formula, space group, system, experiment, method, remark, calculated energy gap [eV]
FeLa₂O₄, I4/mmm, -, -, DFT (PBEsol), -, 0.00
Pt₃CaSi, I4mm, "(100) slab, 6.0-Å-thick slab", -, HSE03, -, 0.00
GaZnAg₃Mg, P2₁/m, "(100) slab, 14.8-Å-thick slab", -, DFT (PBEsol), -, 0.00
CdSiP₂ chalcopyrite, -, "(110) slab, 6.0-Å-thick slab", "bulk CdSiP2 (chalcopyrite, I-42d): band gap = 2.2 eV (0 K)", DFT (PBEsol), -, 0.56
Sn₂RuY, Cmcm, -, -, HSE06 hybrid DFT, -, 0.00
AlZn₅Sr₆, Cmmm, -, -, HSE06 hybrid DFT, -, 0.00
AuPd₂Pt, R-3m, "(10-10) slab, 8.0-Å-thick slab", -, DFT (PBEsol), -, 0.00
PbCa₂I₆, P-31m, "isolated sheet, layer count 1", -, HISS+SOC, -, 3.73
SrInP, P4/nmm, "(100) surface, 10.7 Å film", -, HSE06 hybrid DFT, -, 0.00
Al₄Ir₅Hf, P4/mmm, "(110) slab, 8.4-Å-thick slab", -, BEEF-vdW, -, 0.00
MgZrZn2, -, "(110) film, about 9 Å thick, with Li for the outermost Mg", -, HISS, -, 0.00
TiSrO₃, R-3, "(10-11) slab, 4.4-Å-thick slab", "bulk TiSrO3 (Pm-3m): band gap = 3.2 eV (powder, photoelectrochemical photocurrent spectrum)", PBEsol+U, -, 4.04
Hf3Ti2Se10, C2/m, "sheet, 2 layers", -, r2SCAN+D3(BJ), -, 0.21
Cu₃SbTe₄, I-42m, "(100) slab, 6.0-Å-thick slab", -, HSE06 hybrid DFT, -, 0.00
Al₃U, Pm-3m, "(111) slab, 9.7-Å-thick slab", "bulk Al3U (Pm-3m): band gap = 0 eV (a metal, no gap)", DFT (PBEsol), not the ground state; doubtful, 0.00
PdLaGe₂Si, I4mm, "(100) slab, 8.9-Å-thick slab", -, HSE12s, -, 0.00
AlZnTi₃, Cmcm, -, -, HSE12, -, 0.00
RuMnNbTi, F-43m, "(110) slab, 6.5-Å-thick slab", -, DFT-LDA, -, 0.00
Ru₂Mg₂P, P4/mbm, -, -, HSEsol, -, 0.00
Pb2SnS3, Pmmn, -, -, HSE06 hybrid DFT, -, 1.25
AlB₂PAs₂, Imm2, "(100) slab, 5.3-Å-thick slab", -, HSE12s, -, 0.15
PtF3, P321, -, -, r2SCAN-L, -, 0.00
Bi₂AgO₃F, P2₁/m, -, -, HSEsol+SOC, -, 2.59
CuPd₂, I4/mmm, "(101) slab, 13.2-Å-thick slab", -, DFT (PBEsol), -, 0.00
CaNbO3, R3c, "(11-20) surface, 8.3 Å film", -, HISS, -, 0.00
V₂Ga₂O₇, C2/m, "(110) slab, 4.9-Å-thick slab", -, DFT (PBEsol), -, 0.00
ordered HfS₁.₇₅Se₀.₂₅, Cm, "isolated sheet, layer count 1", -, rev-vdW-DF2, -, 1.20
Ag₂Sr₂TeSBr₂, Imma, -, -, HSE06 hybrid DFT, -, 1.68
PbMg₂F₆, P-31m, "(11-20) slab, 10.6-Å-thick slab", -, HSEsol, -, 6.61
WSi, P4/nmm, "(101) slab, 11.0-Å-thick slab", -, HISS, -, 0.00
GaZnMn₄C₂, P-6m2, "(11-20) slab, 5.7-Å-thick slab", -, BEEF-vdW, -, 0.00
Bi₂CuKCs₄, R-3m, -, -, BEEF-vdW, doubtful: the gap is so narrow that the bands may be crossed or inverted, 0.08